Calculated properties

* Ti3Co3SnSi2 [P-62m]: GGA-PBEsol N(E) within ~0.2 eV of EF 0.754 states/eV per atom
* Ti [P6/mmm]: DFT-LDA N(E) within ~0.2 eV of EF 0.951 states/eV per atom, mean carrier speed at the Fermi energy 2.458 10⁵ m/s, Drude ħω_p (rms average over x, y and z) 3.077 eV, ħω_p,ab 3.055 eV, free-carrier plasma energy in the c direction 3.121 eV, directionally averaged resistivity–mean free path product 14.89 10⁻¹⁶ Ω m²; vs lab value: Ti (P63/mmc): plasma energy 2.52 eV (Drude fit by eye to infrared optical constants)
* WC-type MoP, -2.25% equibiaxial strain in (0001), other strain components zero: GGA-PBE mean nearest-neighbor separation 2.428 Å, minimum distance from Mo to its nearest neighbors 2.428 Å, longest Mo–X distance (X = first-shell neighbor) 2.428 Å
* TaNbCo₆ [Fm-3m]: revTPSS (remark: doubtful: the average over energy may be far from the value at the Fermi level itself, and can even change the other way) N(E) within ~0.2 eV of EF 0.820 states/eV per atom
* antifluorite Na₂O, +2.4% axial strain in the [111] direction: GGA-PBE strain energy 1.417 meV/atom, uniaxial stress (+ tensile, − compressive) 1.343 GPa
* wurtzite SiGe [P63mc]: vdW-DF-cx calculated energy band gap 0.40 eV; vs lab value: Si0.5Ge0.5 (alloy, amorphous): optical gap 1.43 eV (film, hydrogenated a-Si,Ge:H, about 50 at.% Ge, magnetron sputtered, Tauc plot)
* Sn2Te3S [R-3m]: LAK N(E) within ~0.4 eV of EF 0.363 states/eV per atom
* BaCaHf2O6 [P4/mmm]: HSE06@PBE calculated minimum direct energy gap 5.462 eV
* sinoite (Si₂N₂O), -3% (010) biaxial strain: GGA-PBEsol longest O–X distance (X = first-shell neighbor) 1.623 Å, lattice strain Δd/d0 of the (010) planes 1.256 %
* PdCuSn₈ [C222]: AM05 formation energy per atom -0.16 eV per atom
* ZrWC [P3m1], on the lattice of TiWC: GGA-PBEsol N(E) within ~0.2 eV of EF 0.668 states/eV per atom, mean carrier speed at the Fermi energy 2.763 10⁵ m/s
* SrSnO₃ [Pm-3m], at p = 20 GPa: GGA-PBEsol calculated energy band gap 2.70 eV; vs lab value: SrSnO3 (Pnma) at ambient pressure: band gap 4.0 eV (approximate value)
* W₂MoS₆ [P3m1], +3% equibiaxial strain in (0001), other strain components zero: PET-MAD-S 1.6+D3(BJ) (machine-learned potential) strain energy 31.09 meV/atom, average in-plane stress (tensile positive) 8.740 GPa
* Ni3AgAl4 [Cmmm], +1.5% biaxial strain in the (001) plane, other dimensions held: CHGNet 0.3.0 (machine-learned potential) strain energy 4.867 meV/atom, average in-plane stress (tensile positive) 3.862 GPa
* NiCdInZn [P4mm]: MACE-MPA-0 (machine-learned potential) (remark: without LO-TO splitting) highest optical phonon frequency at Γ 168 cm-1
* La₂MoSbSe₂ [P-4m2]: MACE-MPA-0 (machine-learned potential) C11 91.21 GPa, C12 66.51 GPa, C13 43.92 GPa, C33 99.85 GPa, C44 -2.71 GPa